Computed values

compound & space group & system & functional & remark & result & expt. \\
\hline
V4GaGe & P4/mmm & -2% biaxial strain in the (001) plane & mBEEF & - & density of states within about 0.2 eV of the Fermi level 0.658 states/eV per atom; energy relative to the unstrained cell 13.93 meV/atom; mean in-plane stress, positive in tension -9.148 GPa & - \\
SbO$_2$F & Cc, #9 & - & rVV10 & - & lowest optical phonon at the zone centre (negative if imaginary) 151.8 cm⁻¹ & - \\
Cd$_4$Zn$_3$S$_6$Se & R3m, #160 & - & r²SCAN & - & mean electron effective mass 0.16 m_e & - \\
Pb$_3$Cd$_2$S$_3$Te$_2$ & R3m, #160 & - & MACE-MPA-0 (machine-learned potential) & - & bulk modulus 48 GPa & - \\
CdZnHg$_2$STe$_3$ & Amm2, #38 & - & rev-vdW-DF2 & - & lowest optical phonon at the zone centre (negative if imaginary) -95.07 cm⁻¹ & - \\
LaInGa & P3m1, #156 & - & GGA-PBEsol & without LO-TO splitting & highest zone-center phonon frequency 206 cm-1 & - \\
Mo$_6$IrPt & P4/mmm, #123 & - & PET-MAD-S 1.6 (machine-learned potential) & - & bulk modulus 248 GPa & - \\
CdZn$_2$SSe$_2$ & Cm, #8 & +3% axial strain in the [100] direction & DD-r²SCANH & - & calculated band gap 2.40 eV & - \\
Ta$_2$MoSi & Ama2, #40 & - & GGA-PBEsol & - & formation energy -0.39 eV/atom & - \\
Cs2PbCl2At2 & I4/mmm & - & PET-MAD-S 1.6 (machine-learned potential) & - & bulk modulus 14 GPa & - \\
SrSbAs2 & C2/m & - & r²SCAN & - & highest zone-centre vibration of the computed cell 235.2 cm⁻¹; energy of mixing from SrSb3 and SrAs3 in the C2/m structure 11.75 meV/atom & - \\
MgVN2 & R-3m & - & MACE-MPA-0 (machine-learned potential) & without LO-TO splitting & highest zone-center phonon frequency 545 cm-1 & - \\
CdAl$_4$As$_4$Te & R3m, #160 & - & optB86b-vdW & doubtful: it includes the strain energy of another functional's geometry & formation energy -0.41 eV/atom & - \\
CoCuAl2 & Cmme & on the lattice of IrCuAl2 & HSE & - & calculated band gap 0.00 eV & - \\
MgScZr$_2$ & Pmm2, #25 & - & optB88-vdW & doubtful: it includes the strain energy of another functional's geometry & formation energy 0.02 eV/atom & - \\
LuInN$_2$ & I4$_1$/amd, #141 & - & LDA & - & calculated band gap 1.37 eV & - \\
PdCoO$_2$ delafossite & - & pressure: 5 GPa & GGA-PBEsol & - & phonon-limited resistivity at 300 K 3.8 μΩ cm & PdCoO2 (delafossite, R-3m) at ambient pressure: resistivity 2.6 μΩ cm (in the basal plane, 300 K, transport) \\
Cu2CdSiSeTe3 & Cm & -2% uniaxial strain along [100] & HSE & - & lattice constant a 8.377 Å; lattice constant b 8.606 Å; lattice constant c 7.192 Å; density 5.691 g/cm³; mean distance to the nearest neighbour 2.475 Å; shortest distance from Se to its first shell of neighbours 2.315 Å & - \\
AgAu$_2$Al & Cm, #8 & in the unit cell of MgAu$_2$Al & r²SCAN+SOC & - & calculated band gap 0.00 eV & - \\
Mg6Ga2N & Fm-3m & - & HSEsol+SOC & - & calculated band gap 0.00 eV & - \\
Mg$_2$HfGe$_3$O$_{10}$ & Cm, #8 & - & r²SCAN & - & mean electron effective mass 0.40 m_e & - \\
Mo$_2$Ru$_2$CoIrSi$_6$ & Fmm2, #42 & +3.6% shear, axes [010] and [001] & HSE & - & calculated band gap 0.00 eV & - \\
TiTa & Imma, #74 & - & HSE & - & volume 17.6 Å³/atom & - \\
cubic PbTiO$_3$ & - & - & HSE & - & volume 12.1 Å³/atom & PbTiO3 (P4mm): volume 12.66 Å³/atom (90 K, diffraction) \\